Computed values

* C$_{6}$H$_{10}$Cl$_{4}$N$_{4}$Pt in P$\bar{1}$, at 1.5 GPa: rVV10 cell volume per atom 11.5 Å³/atom [measured: C6H10Cl4N4Pt (P-1) at ambient pressure: volume = 12.15 Å³/atom (293 K, diffraction)]
* LaNbO4 in I41/amd, on the lattice of LuNbO4: HSE06 calculated direct band gap 6.065 eV [measured: LaNbO4 (C2/c): optical gap = 4.35 eV (from a fit that allows for excitons, at an unstated temperature, by diffuse reflectance, on a powder)]
* Hf2ZrSnO8 in P-42m: PBEsol cell volume per atom 11.0 Å³/atom
* Nb3Au in Pm-3n: AM05 density of states within about 0.2 eV of the Fermi energy 1.484 states/eV per atom